Computed values

Crystal & Space group & Case & Theory & Remark & Theoretical smallest direct gap [eV] & measured \\
\hline
CsLuHf₂O₆ & Pmm2, #25 & - & GGA-PBE & - & 4.400 & - \\
Ba3Zr2S7 & I4/mmm & - & GGA-PBEsol & - & 0.629 & Ba3Zr2S7 (P42/mnm): band gap = 1.28 eV (single crystal, 295 K, photoluminescence peak) \\
ordered Mg₀.₇₅Zn₀.₂₅O & Pmm2, #25 & +1.5% (010) biaxial strain, out-of-plane dimension fixed & GGA-PBE & - & 2.804 & - \\
BC2N & Pmm2 & -1.5% biaxial strain in the (100) plane & HSE06@PBE & - & 3.162 & - \\
ordered AlP₀.₅As₀.₂₅Sb₀.₂₅ & Pmm2, #25 & uniaxial strain ε = +1.5% along [001] & PBE0@PBE & - & 1.972 & - \\
3C-SiC & F-43m & - & PBE0 & - & 6.539 & smallest direct gap = 6.0 eV (cubic, 300 K) \\
SiC₇ & P4̄3m, #215 & +2.4% (001) biaxial strain, out-of-plane dimension fixed & HSE06 hybrid DFT & - & 3.578 & - \\
Sn2Ge2STe3 & Cm & - & revPBE & - & 0.506 & - \\
Ca2ScNbO6 & P4/mmm & - & B3LYP & - & 3.098 & - \\
NaAgSe & P4/nmm, #129 & (001) plane strained biaxially by +1.5% & HSE06 hybrid DFT & - & 1.053 & - \\
Sn3GeSi2N8 & Pm & +0.75% biaxial strain in the (100) plane & GGA-PBEsol & - & 1.190 & - \\
lithium metatantalate & Cmcm, #63 & (100) plane strained biaxially by -2% & HSE06 hybrid DFT & - & 5.421 & unstrained LiTaO3 (R3c): smallest direct gap = 4.9 eV (298 K) \\
tungsten(IV) oxide & - & free-standing 2D crystal & GGA-PBEsol & - & 1.955 & - \\
titanium orthosilicate & P2/c, #13 & external pressure of 8 GPa & GGA-PBEsol & - & 2.772 & - \\
MgCdZn₄O₆ & Cm, #8 & applied [001]–[010] shear of +5.4% & vdW-DF2 & - & 1.063 & - \\
layered hexagonal aluminium nitride & P6₃/mmc, #194 & starting from the P63/mmc structure & GW (G₀W₀@PBE) & - & 4.765 & AlN (F-43m): smallest direct gap = 5.93 eV (film, spectroscopic ellipsometry) \\
TiSi3O8 & Cmmm & on the lattice of SnSi3O8 & GGA-PBE & - & 1.615 & - \\
GeSi₂O₆ & C222, #21 & external pressure of 6 GPa & PBE0 & - & 7.314 & - \\
CsBiF₄ & R3̄m, #166 & external pressure of 3 GPa & r2SCAN meta-GGA & - & 5.183 & - \\
ordered Ge₀.₁₂₅Si₀.₈₇₅ & Cm, #8 & external pressure of 0.5 GPa & GFN1-xTB (tight binding) & - & 0.717 & - \\
ordered AlAs₀.₅Sb₀.₅ & P3m1, #156 & -3% (0001) biaxial strain, out-of-plane dimension fixed & GW (G₀W₀@PBE) & - & 1.134 & - \\
HfSiC2 & P63mc & - & HSE06@PBE & - & 1.908 & - \\
thortveitite-type magnesium diarsenate & - & - & HSE06@PBE & - & 5.150 & - \\
ordered In₀.₇₅Al₀.₂₅N & P3m1, #156 & - & HSE03 & - & 0.960 & - \\
ordered Li₂Si₀.₅Ge₀.₅O₃ & Cm, #8 & uniaxial strain ε = +2.4% along [001] & HSE06@PBE & - & 6.306 & - \\
Ca2ZnN2 & I4/mmm & +2.4% biaxial strain in the (001) plane & HSE06@PBE & - & 2.087 & unstrained Ca2ZnN2 (crystalline Ca2ZnN2, I4/mmm): smallest direct gap = 1.9 eV (powder) \\
SrPbCl4 & P4/nmm & - & PBEsol+D3(BJ) & - & 3.406 & - \\
Ga₂PBr & R3m, #160 & - & PBE0@PBE & - & 2.648 & - \\
GeBi₂STe₃ & - & free-standing 2D crystal, uniaxial strain of +1.5% in the sheet plane, transverse to the shortest primitive vector & GGA-PBE & - & 0.477 & - \\
PbSc₂ZrO₆ & R32, #155 & - & HSEsol & - & 3.447 & - \\
tungsten triselenide & P4̄2₁m, #113 & - & r2SCAN meta-GGA & - & 1.076 & - \\
SnSi3CGe3 & Cm & - & HSE06@PBE & doubtful: the step to a band edge, which was taken from another method's bands, may not hold here & 0.532 & - \\